First-principles data

We ran HSE on Ba2HfO4 (I4/mmm) and found that its calculated smallest direct gap is 5.05 eV and its calculated electronic band gap E_g with SOC included is 4.85 eV. When CoCr5Ga3 (P4/nmm) is calculated with r²SCAN, the magnetic moment per atom is 0.0 Bohr magnetons per atom. When the (111) surface of Fe5Si3 (P4/mmm) is calculated with r²SCAN, the work function is 4.5 eV. We ran r²SCAN on Mo11Si5 (Fmm2) (no spin) and found that its volume is 15 Å3/atom. We ran diffusion Monte Carlo on cohesion (with LDA's fixed nodes) on AsBe2N3 (Cmc2_1) and found that its E_coh (DMC) is 4.78 eV/atom. When Mg2NiP2 (Immm) is calculated with r2SCAN+rVV10, the formation energy is -0.4 eV/atom. When F4Fe (Fdd2) is calculated with r2SCAN+U, the ferromagnetic stabilization energy relative to the lowest competing magnetic order is -10 meV per magnetic atom. We ran r²SCAN on N2OZr2 (Immm) and found that its volume is 14 Å3/atom. When Co2NbSn (I4/mmm) (double counting: fixed, bands: pbesol, kelvin: 600) is calculated with PBEsol+DMFT at 600 K with a fixed double counting, the minimum of the magnetic-ion character at the VBM and at the CBM (DMFT, 0 if gapless or if the gap is set by a wide band) is 0.00 %. When Ge3Pt (C2/m) is calculated with r²SCAN, the mass per unit volume is 8.77 g/cm^3, the decomposition energy (negative if stable) is 43 meV per atom, the cohesive energy per atom is 4.54 eV/atom and the N(E_F) is 0.14 per eV per atom. We ran r2SCAN+rVV10 on NbScSe4 (P1) (remark: the magnetic order is undecided) and found that its magnetic moment per atom is 0.1 Bohr magnetons per atom. We ran PBEsol+DMFT at 600 K with a fixed double counting on FeRu3 (P6_3/mmc) and found that its minimum of the magnetic-ion character at the VBM and at the CBM (DMFT, 0 if gapless or if the gap is set by a wide band) is 0.00 %. When BP3N6 (C2) is calculated with r²SCAN, the formation energy is -0.3 eV/atom. We ran r2SCAN+rVV10 on Y2Rh3AuCd2 (P-4m2) and found that its volume is 18 Å3/atom. When Hf6N5 (P6_3/mcm) is calculated with r²SCAN, the mass per unit volume is 13.42 g/cm^3, the cohesive energy per atom is 7.18 eV/atom and the N(E_F) is 0.256 per eV per atom. We ran r²SCAN on δ-H2Y and found that its magnetic moment per atom is 0.0 Bohr magnetons per atom. We ran r²SCAN on La2ScN3 (P-3m1) and found that its magnetic moment per atom is 0.0 Bohr magnetons per atom. When F9O7Sb5 (P1) is calculated with HSE, the magnetic moment per atom is 0.0 Bohr magnetons per atom. When As2Te3 (R-3c) is calculated with r2SCAN+D4, the volume is 30 Å3/atom. Experimentally, As2Te3 (C2/m) has a volume of 28.25 Å³/atom (diffraction). When FeIn4Si5 (P3m1) is calculated with r²SCAN, the volume is 21 Å3/atom. We ran r²SCAN on Fe3Li4Na9O27Ti5Zr3 (P1) and found that its energy gain of the lowest magnetic state found (collinear or noncollinear) over the trial's own order is 0.0 meV per magnetic atom, its energy gain of noncollinear order at fixed geometry is 0.0 meV per magnetic atom, its energy gain of noncollinear order over the lowest collinear state is 0.0 meV per magnetic atom, its noncoplanar energy gain ΔE vs. the lowest collinear or coplanar spin arrangement is 0.0 meV per magnetic atom, its energy of the FM state above the lowest magnetic order (collinear or noncollinear) is 131 meV per magnetic atom and its magnetization allowing for noncollinear spins is 0.10 T. When Mg2Sc2Te5 (C2/m) is calculated with r2SCAN+rVV10, the volume is 30 Å3/atom. When F12KLi3Ti2 (R-3) is calculated with r²SCAN, the formation energy is -3.4 eV/atom. We ran r²SCAN on CoAl4 (Cmmm) and found that its bulk modulus is 119 GPa.